wurtzite aluminum nitride by r2SCAN+D4 => volume 10.3 Å³/atom; vs observed: volume = 10.43 Å³/atom (diffraction)
anti-La2O3-type Mg3Sb2, biaxially strained by +1% in the (11-20) plane by MS2 => volume 26.2 Å³/atom; vs observed: unstrained Mg3Sb2 (P-3m1): volume = 26.18 Å³/atom (diffraction)
Zn2SSe in P3m1 by LDA => volume 20.5 Å³/atom
Ba2LiScO4 in P4/mmm, biaxially strained by -0.5% in the (001) plane by PBEsol => volume 16.8 Å³/atom
HfZrTi2S8 in P422 by PET-MAD-S 1.6 (machine-learned potential) => volume 19.6 Å³/atom
LiCu2 in P6/mmm by PBE => volume 12.9 Å³/atom
InNO4 in P3_121 by PBEsol => volume 9.9 Å³/atom
D023 HfAl3 in I4/mmm by optB88-vdW => volume 17.2 Å³/atom
Cu2TlInSe4 in I-4, +1.2% [001] uniaxial strain by PET-OMAD-S (machine-learned potential) => volume 24.6 Å³/atom
rhodium monotelluride in F-43m by PBE => volume 26.4 Å³/atom; vs observed: RhTe (P63/mmc): volume = 19.51 Å³/atom (diffraction)
Zn5SSe2Te2 in R3m by PBEsol => volume 23.9 Å³/atom
AuCo4InS8 in F-43m, at 4 gigapascals by PBE => volume 16.3 Å³/atom
SnSiO4 in P2_1 by MACE-MPA-0+D3(BJ) (machine-learned potential) => volume 17.8 Å³/atom
SrLaScO4 in I4mm by PBEsol => volume 14.4 Å³/atom
Cd3ZnSe4 in P3m1, +1.5% [11-20] uniaxial strain by PET-MAD-S 1.6 (machine-learned potential) => volume 27.4 Å³/atom
Ge7Si in Amm2 by PBE => volume 23.5 Å³/atom
Co2Cu in I4/mcm by MACE-MPA-0 (machine-learned potential) => volume 12.0 Å³/atom
NaLiGe2Ta2O10 in C2, at 4 GPa by PET-OMAD-S (machine-learned potential) => volume 11.9 Å³/atom
Cd7S4Se3 in R3m by PBEsol => volume 26.2 Å³/atom
V4AgO10 in Cm by PBE+U => volume 13.3 Å³/atom
tungsten(VI) oxide in Pm-3m, biaxially strained by +0.75% in the (110) plane by rVV10 => volume 14.4 Å³/atom; vs observed: unstrained WO3 (P21/c): volume = 13.24 Å³/atom (diffraction)
Sr2AuGaO4 in P4/mmm by SevenNet-0 (machine-learned potential) => volume 15.1 Å³/atom
TiNbGa2 in Pmmm, biaxially strained by -2.25% in the (001) plane by LDA => volume 14.8 Å³/atom
MnFePtNi5 in P4/mmm, -1.5% biaxial strain in the (100) plane by PBEsol => volume 11.3 Å³/atom